According to PBE, TaMo (space group Pm-3m) has an atomic volume of 16.8 A^3/atom.
According to PBE+D3(BJ), BiVC<sub>2</sub> (space group P6<sub>3</sub>mc, no. 186) (-1.2% equibiaxial strain in (0001)) has an atomic volume of 16.3 A^3/atom.
According to PBE, Si3Ge2C3 (space group Cmm2) (+0.75% biaxial strain in the (001) plane) has an atomic volume of 13.7 A^3/atom.
At the PBEsol level, BiFeO<sub>3</sub> (space group R3m, no. 160) shows an atomic volume of 11.7 A^3/atom. As measured, BiFeO3 (R3c) has a volume of 12.40 Å³/atom (10 K, diffraction).